Calculated properties

We ran r2SCAN on Mg2SnZn2Te5 in #44 and found that its frequency of the lowest Γ-point optical mode (negative values denote imaginary frequencies) is 24.10 cm-1, its average high-frequency dielectric constant is 7.299 and its long-wavelength refractive index n∞ averaged over polarisation directions is 2.702.

We ran HSE06 on SrCaBr2 in R-3m (+1.5% uniaxial strain along [1-100]) and found that its calculated band gap Eg is 0.00 eV.

When Mn2Ge in #194 (biaxially strained by +1% in the (0001) plane, cell otherwise fixed) is calculated with PBEsol, the total magnetic moment per atom is 1.40 μB/atom.

When CaIrSn in #129 (+3% equibiaxial strain in (001)) is calculated with r2SCAN, the cell volume per atom is 24.0 A^3/atom.

When PbHfSe3 in #2 is calculated with PET-MAD-S 1.6 (machine-learned potential), the frequency of the lowest Γ-point optical mode (negative values denote imaginary frequencies) is 32.55 cm-1.

When BeCuAgSnTe4 in #82 is calculated with HSE06, the electron band mass is 0.22 mₑ.

When Nb2P3 in P-6m2 is calculated with r2SCAN, the density ρ is 5.440 g/cm^3, the average nearest-neighbour interatomic distance is 2.372 Å, the cell length a is 3.391 Å, the c is 8.546 Å and the average distance from the Nb site to its 6 nearest neighbors is 2.527 Å.

When NaAu2Cl3 in #139 (constrained to the NaAg2Cl3 lattice) is calculated with r2SCAN+D3(BJ), the calculated band gap Eg is 0.00 eV.

We ran HSE06 on CsBrF in #139 and found that its formation energy is -1.89 eV atom⁻¹.

When C15 YbCo2 (+3% equibiaxial strain in (001)) is calculated with PBEsol (remark: doubtful), the cell volume per atom is 14.6 A^3/atom. In the lab, unstrained YbCo2 (Fd-3m) shows a volume of 15.04 Å³/atom (diffraction).

We ran MACE-MPA-0 (machine-learned potential) on Ba2SnPbO6 in C2/m (+2% uniaxial strain along [100]) and found that its frequency of the lowest Γ-point optical mode (negative values denote imaginary frequencies) is 14.68 cm-1.

When Sc3InN4 in #47 is calculated with HSE06, the calculated band gap Eg is 1.78 eV.

When Ca2Pd3Al in #166 is calculated with MACE-MPA-0 (machine-learned potential), the formation energy is -0.82 eV atom⁻¹.

When D022 VAl3 in I4/mmm (+6.75% shear strain between [100] and [001]) is calculated with vdW-DF-cx, the frequency of the lowest Γ-point optical mode (negative values denote imaginary frequencies) is 216.1 cm-1.

We ran HSE06 on Cs3AuBr2 in #139 and found that its calculated minimum vertical band gap is 3.316 eV.

We ran r2SCAN on InGaBP3 in #186 (-2% equibiaxial strain in (0001)) and found that its frequency of the lowest Γ-point optical mode (negative values denote imaginary frequencies) is 41.76 cm-1.

We ran PBEsol on ZnSc2HfO6 in R-3 and found that its cell volume per atom is 12.0 A^3/atom.

We ran DD-r2SCANH on MnGa2S4 in I-4 (+3% biaxial strain in the (001) plane) and found that its calculated band gap Eg is 3.60 eV. Experiment gives unstrained MnGa2S4 (I-4) a band gap of 3.75 eV (single crystal, along c, spectroscopic ellipsometry).

When Pt3Ni2Au in #123 is calculated with HISS (remark: doubtful), the cell volume per atom is 14.5 A^3/atom.

When AgInTe2 in #121 is calculated with HSE06, the calculated band gap Eg is 1.73 eV. In experiments on AgInTe2 (chalcopyrite, I-42d), the band gap is 0.96 eV.

When Rb3Cr3SeS5 in #8 is calculated with HSE06, the formation energy is -1.14 eV atom⁻¹.

We ran rVV10 on TiZrTaSe6 in P3m1 and found that its K0 is 38 GPa.

We ran HSE12s on ZrS in #129 (+0.8% equibiaxial strain in (110)) and found that its calculated band gap Eg is 0.00 eV. When unstrained ZrS (NaCl type, Fm-3m) is measured, the band gap is 0 eV (a metal, no gap).

We ran HSE06 on YPt2NiB in P4/mmm and found that its frequency of the lowest Γ-point optical mode (negative values denote imaginary frequencies) is -71.45 cm-1.